Simulation summary

With hybrid DFT (HSE06), we obtain for TlCuTe (P4/nmm) a calculated band gap of 0.3 eV.

Calculations on Li$_2$Zn$_3$O$_4$ (P$\bar{4}$m2) with DFT-PBEsol yield an energy of formation of -1.6 eV/atom.

Calculations on Tl$_2$Hg$_3$S$_4$ (P1) with r2SCAN+rVV10 yield a density of 8.02 g/cm³, an energy above competing phases of 74 meV/atom and a cohesive energy of 2.37 eV/atom.

With DFT (r2SCAN), we obtain for Na$_2$SnP$_4$O$_{12}$ (P4/n) a calculated least direct gap of 4.76 eV.

Calculations on LiBa$_2$ScO$_4$ (P4/mmm) with hybrid DFT (HSE06) yield a calculated band gap of 3.2 eV.

Calculations on double perovskite Ba$_2$EuSbO$_6$ with DFT (r2SCAN) yield a largest atomic moment of 5.90 μB, a magnetisation of 0.45 T and a lead of parallel spins over the best other order of 1 meV per magnetic atom.

Calculations on SrCrCl$_4$ (I4/mcm) with r2SCAN+rVV10 yield a largest atomic moment of 3.40 μB, a magnetisation of 0.00 T and a lead of parallel spins over the best other order of -10 meV per magnetic atom.

Calculations on HfPS$_2$ (P$\bar{3}$m1) with r2SCAN+rVV10 yield a net moment of 0.0 μB/atom.

Calculations on ThZr$_2$I$_6$ (P6$_3$/mcm) with hybrid DFT (HSE06) yield a calculated band gap of 0.8 eV.

Calculations on La$_2$BiO$_2$ (I4/mmm) with DFT (r2SCAN) yield a net moment of 0.0 μB/atom.

Calculations on MgSnN$_2$ (I4$_1$/amd) with DFT (r2SCAN) yield a density of 6.36 g/cm³, an energy above competing phases of 89 meV/atom and a cohesive energy of 4.05 eV/atom.

With r2SCAN+rVV10, we obtain for Fe$_2$TeO$_6$ (P4$_2$/mnm) a net moment of 0.0 μB/atom.

With DFT (r2SCAN), we obtain for Mn$_3$Ni$_6$Ge$_4$ (P6/mmm) a calculated band gap of 0.0 eV.

With DFT-PBE, we obtain for AgMnF4 (P21/c, no. 14) an energy of formation of -2.0 eV/atom.

Calculations on RaMn$_2$O$_4$ (Cmmm) with DFT (r2SCAN) yield a volume of 14 Å³/atom.

With DFT (r2SCAN), we obtain for CaMnPb (P$\bar{6}$2m) a calculated band gap of 0.0 eV.

Calculations on Tl$_2$AgCuF$_6$ (Fm$\bar{3}$m) with r2SCANh yield a calculated band gap of 1.6 eV.

With r2SCAN+rVV10, we obtain for CsAuO (Cmcm) an energy of formation of -0.9 eV/atom.

With hybrid DFT (HSE06), we obtain for HfOS (R-3m) a calculated least direct gap of 3.75 eV.

Calculations on TlHg$_5$Cl$_{11}$ (C2/m) with DFT-PBE yield a net moment of 0.0 μB/atom.

Calculations on BPS$_4$ (P$\bar{4}$n2) with r2SCANh yield a net moment of 0.0 μB/atom.

Calculations on AgSn2P2 (R-3m) with rev-vdW-DF2 yield a net moment of 0.0 μB/atom.

With DFT-PBE, we obtain for ordered Pb$_3$Ge$_2$Te$_{2.5}$S$_{2.5}$ (Cm) a volume of 28 Å³/atom.

Calculations on CsMn$_2$Sb$_2$ (I4/mmm) with DFT-PBEsol yield a density of 5.95 g/cm³ and a states at Fermi level of 0.54 per eV per atom.

With r2SCAN+rVV10, we obtain for Ca$_2$MnN$_2$ (I4/mmm) a density of 3.43 g/cm³, a cohesive energy of 4.39 eV/atom and a states at Fermi level of 0.541 per eV per atom.

In the lab, Fe2TiSi (full Heusler L2_1, Fm-3m) shows a band gap of 0.4 eV (film, 300 K, optical absorption). Calculations on Heusler Fe$_2$TiSi with hybrid DFT (HSE06) yield a calculated band gap of 1.9 eV.

With DFT (r2SCAN), we obtain for Ba$_2$SrCu$_3$O$_6$ (C2/m) a largest atomic moment of 0.57 μB, a magnetisation of 0.00 T and a lead of parallel spins over the best other order of -75 meV per magnetic atom.

Calculations on FeAl2O3(AsO4) (Cm) with r2SCAN+U yield an energy of formation of -2.3 eV/atom.

With DFT (r2SCAN), we obtain for CsTaCl$_6$ (C2/c) a density of 3.63 g/cm³, an energy above competing phases of -84 meV/atom and a cohesive energy of 3.88 eV/atom.

Calculations on Li$_{11}$Sn$_4$ (Pm$\bar{3}$m) with DFT (r2SCAN) yield a net moment of 0.0 μB/atom.

Calculations on BiHfO3F (P4/nmm, no. 129) with hybrid DFT (HSE06) yield a net moment of 0.0 μB/atom.

With r2SCAN+rVV10, we obtain for MgGa$_2$Te$_2$Br$_2$ (P3m1) a density of 4.71 g/cm³, an energy above competing phases of 17 meV/atom and a cohesive energy of 3.22 eV/atom.